DFT results

hexagonal BN (P6$_{3}$/mmc, #194) by HSE06+D3 => volume 9.5 Å³/atom; vs experiment: volume 9.04 Å³/atom (diffraction)
tetragonal Tl$_{3}$ZnCl$_{5}$ (I4/mcm, #140) by HSEsol => volume 27.4 Å³/atom
orthorhombic Rb$_{2}$VO$_{3}$ (Cmcm, #63) by r²SCAN+U => volume 17.0 Å³/atom
CoP$_{3}$ skutterudite by DFT (r2SCAN) => volume 14.2 Å³/atom; vs experiment: volume 14.33 Å³/atom (diffraction)
Sr7Mg16PdP16 (Cm), no spin by r²SCANh => volume 23.0 Å³/atom
hexagonal MoAs (P$\bar{6}$m2, #187) by r²SCAN+rVV10 => volume 16.0 Å³/atom
monoclinic TiV$_{2}$WSb$_{4}$O$_{20}$ (P2, #3) by r²SCAN+rVV10 => volume 12.2 Å³/atom
NaNbO3 (R3c) by DFT (r2SCAN) => volume 12.0 Å³/atom; vs experiment: volume 11.93 Å³/atom (84 K, diffraction)
monoclinic TaIrTe$_{4}$ (P2/m, #10) by r²SCAN+rVV10 => volume 27.6 Å³/atom
triclinic BiMg$_{24}$Al$_{15}$N$_{32}$ (P1, #1) by r²SCANh => volume 11.0 Å³/atom
tetragonal Bi$_{7}$Al$_{16}$NbSe$_{32}$ (I4, #79) by DFT (r2SCAN) => volume 27.7 Å³/atom
LiLa16Cu15Sb32 (I-42m) by r²SCAN+rVV10 => volume 24.8 Å³/atom
Sc3PbO (Pm-3m) by r²SCAN+rVV10 => volume 17.6 Å³/atom
hexagonal VMo$_{7}$S$_{16}$ (P$\bar{6}$m2, #187) by r²SCAN+rVV10 => volume 17.9 Å³/atom
alpha-MnMoO4-type CrVO$_{4}$ (C2/m, #12) by hybrid DFT (HSE06) => volume 11.7 Å³/atom; vs experiment: volume 11.66 Å³/atom (293 K, diffraction)
Fe4AlSi3 (P4/mmm) by DFT (r2SCAN) => volume 10.4 Å³/atom
monoclinic Li$_{3}$Ti$_{2}$V$_{3}$O$_{10}$ (C2/m, #12) by r²SCAN+U => volume 10.2 Å³/atom
Cu2CdGeTe2Se2 (C2) by r²SCAN+rVV10 => volume 25.4 Å³/atom
trigonal In$_{18}$Mo$_{2}$O$_{30}$(SO$_{6}$) (P$\bar{3}$, #147) by hybrid DFT (HSE06) => volume 12.0 Å³/atom
tetragonal Sc$_{2}$CuSb$_{4}$ (P$\bar{4}$m2, #115) by r²SCAN+rVV10 => volume 22.8 Å³/atom
orthorhombic Hf$_{3}$Ga$_{2}$Sb (Pbcm, #57) by DFT (r2SCAN) => volume 19.1 Å³/atom
chalcopyrite BeGeAs$_{2}$ by r²SCANh => volume 19.6 Å³/atom
tetragonal Ag$_{16}$InGa$_{7}$B$_{8}$Se$_{32}$ (I$\bar{4}$, #82) by hybrid DFT (HSE06) => volume 22.3 Å³/atom
monoclinic AgMoO$_{2}$(PO$_{4}$) (P2$_{1}$/c, #14) by DFT (r2SCAN) => volume 12.7 Å³/atom; vs experiment: volume 12.73 Å³/atom (diffraction)
Ca4FeO6 (R-3c) by DFT (r2SCAN) => volume 12.3 Å³/atom
monoclinic ZrV$_{2}$Se$_{4}$ (Cm, #8) by DFT (r2SCAN) => volume 21.1 Å³/atom
HfTi2Ge (Cmcm) by DFT (r2SCAN) => volume 17.7 Å³/atom
La4In2N (I4/mmm) by r²SCAN+rVV10 => volume 30.1 Å³/atom
orthorhombic CuRuO$_{4}$ (Pnc2, #30) by DFT (r2SCAN) => volume 10.0 Å³/atom
La2Ir2Ga (C2/c) by DFT (r2SCAN) => volume 22.2 Å³/atom
spinel ZnGa$_{2}$O$_{4}$ (Fd$\bar{3}$m, #227) by r²SCANh => volume 10.2 Å³/atom
Pr5CoSb2 (Pnma) by r²SCAN+rVV10 => volume 29.5 Å³/atom